Simulation summary

When SnInNb12Si4C6 [P-6, no. 174] is calculated with r²SCAN, the volume per atom is 14.6 Å³ per atom. When Zn3Be12Cu8Ti2Sc4 [I4/mmm, no. 139] is calculated with r²SCAN, the average energy of a set of vacancies is 1.82 eV. When thallium(III) arsenate [Cmcm, no. 63] is calculated with r²SCAN+rVV10, the E_form is -1.17 eV atom⁻¹. We ran HSE06 on cubic barium stannate and found that its computed electronic band gap is 2.49 eV. Experimentally, BaSnO3 (Pm-3m) has a band gap of 2.99 eV (cubic perovskite, single crystal, 297 K, indirect, optical transmission). When In4Ag27Ni [Pm-3m, no. 221] is calculated with r²SCAN, the volume per atom is 17.6 Å³ per atom. We ran r²SCAN on IrCr2Cu3O6 [C2/m, no. 12] and found that its D_calc is 7.18 g/cm3, its E_hull (compound itself excluded from the hull) is 61 meV per atom and its crystal binding energy relative to isolated atoms is 4.93 eV atom⁻¹. When calcium metatantalate [R3, no. 146] is calculated with r²SCAN, the volume per atom is 13.1 Å³ per atom. As measured, CaTa2O6 (Pnma) has a volume of 12.41 Å³/atom (diffraction). When the (10-11) surface of GdRu15RhGe15 [R3] is calculated with r²SCAN, the surface energy σ is 1.53 J/m². We ran r²SCAN on the (001) surface of PtSrGe2Si2O10 [P-42_1c, no. 114] and found that its surface energy σ is 0.72 J/m². We ran HSE06 on ZnCuRbTe2 [I-4m2, no. 119] and found that its computed lowest direct bandgap is 1.93 eV and its computed SOC-corrected band gap is 1.69 eV. We ran r²SCAN+rVV10 on the (01-11) surface of GeTe3 [P-3m1, no. 164] and found that its surface energy σ is 0.30 J/m². We ran r²SCAN on the (001) surface of Ti29N35 [I4/m] and found that its surface energy σ is 1.32 J/m². We ran r²SCAN on Ta2Th2O9 [C222_1, no. 20] and found that its shear modulus is 79 GPa and its Young's modulus is 208 GPa. We ran r²SCAN on RaSi5PN9 [Pmn2_1, no. 31] and found that its shear modulus is 116 GPa and its Young's modulus is 292 GPa. We ran r²SCAN on Al2Si8C7N3 [P-4m2, no. 115] and found that its volume per atom is 10.2 Å³ per atom. We ran r²SCAN, with a core hole on VTiGaBi2O9 [Cm, no. 8] (element: V) and found that its mean EB(V 2p3/2) with the core hole included is 514.74 eV and its span of 2p3/2 XPS binding energies over all vanadium sites is 0.00 eV.